With PBEsol, we obtain for V2Fe in Cmcm, orthorhombic a DOS within ~0.2 eV of E_F of 1.050 states/eV per atom, an arithmetic mean of the Voigt and Reuss shear moduli of 92.47 GPa, a modulus of elasticity (Hill average) of 245.9 GPa, a Voigt-Reuss-Hill Poisson ratio ν_VRH of 0.330, a longitudinal sound velocity v_l (polycrystalline) of 7.008 km s⁻¹ and a polycrystalline transverse sound velocity of 3.531 km s⁻¹.
With r2SCAN, we obtain for Y2Sc2Se3S in Pm, monoclinic a unit-cell parameter a of 6.675 Å, a lattice parameter b of 3.839 Å, a unit cell dimension c of 7.094 Å, a ρ_calc of 5.165 g/cm^3, a mean nearest-neighbor separation of 2.680 Å and a conventional unit-cell parameter β of 108.4 °.
Calculations on CsSnTlCl6 in P312, trigonal with r2SCAN yield an electron effective mass m* of 2.29 m_e.
Calculations on 9R-ZnS in R3m with r2SCAN yield a volume of 19.6 A^3/atom. Experiment gives ZnS (8-layer polytype, P63mc) a volume of 19.71 Å³/atom (diffraction).
With r2SCAN, we obtain for Gd3ScO in Pm-3m, cubic (remark: not the ground state) a DOS within ~0.2 eV of E_F of 0.824 states/eV per atom, a spin polarisation of the electronic states near the Fermi level of 14.64 % and a largest on-site spin moment of 7.254 Bohr magnetons.
Calculations on Y6ZnGeN8 in P-42m, tetragonal with evGW0@PBEsol yield a computed energy gap of 1.18 eV.
With PBEsol, we obtain for InB3N4 in P-43m, cubic (at 12 GPa) a volume of 7.7 A^3/atom.
With HSE06, we obtain for Ta3Ag in Pm-3n, cubic (remark: without LO-TO splitting) a highest optical phonon frequency at Γ of 242 cm^-1.
Calculations on Sc8Zr2ZnHg in I4/mmm, tetragonal with BEEF-vdW yield a computed energy gap of 0.00 eV.
With r2SCAN, we obtain for Ba2GaTaO6 in P4/mmm, tetragonal an arithmetic mean of the Voigt and Reuss shear moduli of 105.1 GPa, a modulus of elasticity (Hill average) of 259.8 GPa, a C11 of 331.6 GPa, a C12 of 107.8 GPa and a C13 of 103.0 GPa.
Calculations on Rb4RhO4 in C2/m with MACE-MPA-0 (machine-learned potential) yield a volume of 22.4 A^3/atom.
With PBEsol, we obtain for Ca2BiBr in R-3m, rhombohedral (remark: without LO-TO splitting) a highest optical phonon frequency at Γ of 196 cm^-1.
Calculations on CsCl-type AuMg (+2.25% (001) biaxial strain) with r2SCAN (remark: without LO-TO splitting) yield a highest optical phonon frequency at Γ of 195 cm^-1.
With r2SCAN+SOC, we obtain for AgZrZn2 in P4/mmm, tetragonal an enthalpy of formation of -0.18 eV per atom.
Calculations on ScGaZnO4 in R3m, rhombohedral with LDA yield a volume of 10.9 A^3/atom.
With HSE06, we obtain for Ag2PbBr4 in C2/m, monoclinic (remark: doubtful: the cell is unstable against strain in DFT) an arithmetic mean of the Voigt and Reuss shear moduli of 4.49 GPa, a modulus of elasticity (Hill average) of 11.75 GPa, a Voigt-Reuss-Hill Poisson ratio ν_VRH of 0.309, a longitudinal sound velocity v_l (polycrystalline) of 1.776 km s⁻¹, a polycrystalline transverse sound velocity of 0.933 km s⁻¹ and a θ_D from the mean sound velocity of 95.73 K.
Calculations on YIn4P5 in I-4m2, tetragonal with r2SCAN+D3(BJ)-ATM yield an electron effective mass m* of 0.13 m_e.
Calculations on Li2O in P4_2/mnm, tetragonal with HSE06 yield a volume of 9.3 A^3/atom. Experimentally, Li2O (Fm-3m) has a volume of 8.19 Å³/atom (diffraction).
With MACE-MPA-0 (machine-learned potential), we obtain for BaPdO3 in C2/m, monoclinic a lowest zone-centre optic mode frequency (negative when imaginary) of 46.34 cm^-1.
With r2SCAN, we obtain for Ag2Pd3Zn in P4/mmm a DOS within ~0.2 eV of E_F of 0.288 states/eV per atom.
With PBEsol, we obtain for CdPbBr6 in R-3, rhombohedral a volume of 30.2 A^3/atom.
With PBEsol, we obtain for Ga4AlBN6 in R3, rhombohedral a lowest zone-centre optic mode frequency (negative when imaginary) of 160.0 cm^-1, an average high-frequency dielectric constant of 5.591, a long-wavelength index of refraction (isotropic average) of 2.365 and a birefringence (n_e − n_o) of 0.066.
Calculations on La2AgCuSi2 in P-6m2, hexagonal with MACE-MPA-0 (machine-learned potential) yield a C44 of 35.83 GPa, a Voigt-Reuss-Hill Poisson ratio ν_VRH of 0.273, a longitudinal sound velocity v_l (polycrystalline) of 4.293 km s⁻¹, a polycrystalline transverse sound velocity of 2.398 km s⁻¹ and a θ_D from the mean sound velocity of 280.1 K.
Calculations on ScSb in P6_3/mmc, hexagonal with HSEsol yield a computed energy gap of 0.00 eV.